AgV3Co2O8 (space group P-1)
functional: PBE+U
volume: 11.6 Å³ per atom

KPbAs (space group P42/mmc, #131)
functional: optB88-vdW
density of states within about 0.2 eV of the Fermi level: 0.593 states/eV per atom

cubic AlSb
functional: PBE0
calculated smallest direct gap: 3.165 eV
experiment: smallest direct gap = 2.21 eV (298 K)

TiWO5 (space group Pmn21, #31), -1% biaxial strain in the (010) plane
functional: PET-OMat-S (machine-learned potential)
energy relative to the unstrained cell: 3.328 meV/atom
mean in-plane stress, positive in tension: -3.929 GPa

In2Ga6Te3Se5 (space group P3m1, #156), at 2 GPa
functional: r2SCAN+D3(BJ)
hole mass (harmonic mean over directions): 0.214 m_e

In6GaAs7 (space group R3m, #160), -0.5% biaxial strain in the (0001) plane
functional: PBE
volume: 28.6 Å³ per atom

Zr2WVO8 (space group Cmmm)
functional: PBEsol
lowest optical phonon at the zone centre (negative if imaginary): 64.06 cm⁻¹

ordered Sn0.4Ge0.2Si0.4 (space group Imm2, #44)
functional: PET-OMAD-S (machine-learned potential)
volume: 25.8 Å³ per atom

WN2 (space group P-6m2, #187)
functional: PBEsol
volume: 9.4 Å³ per atom
experiment: WN2 (R-3m): volume = 13.18 Å³/atom (diffraction)

Nb2S2TeSe (space group R3m), -1.5% biaxial strain in the (0001) plane
functional: PBE+D3(BJ)
remark: doubtful
energy relative to the unstrained cell: 7.058 meV/atom

omega-phase Zr
functional: PBEsol
remark: without LO-TO splitting
top optical phonon: 149 cm⁻¹

Si6C5Ge (space group Cm, #8)
functional: PBE+rVV10L
density of states within about 0.4 eV of the Fermi level: 0.081 states/eV per atom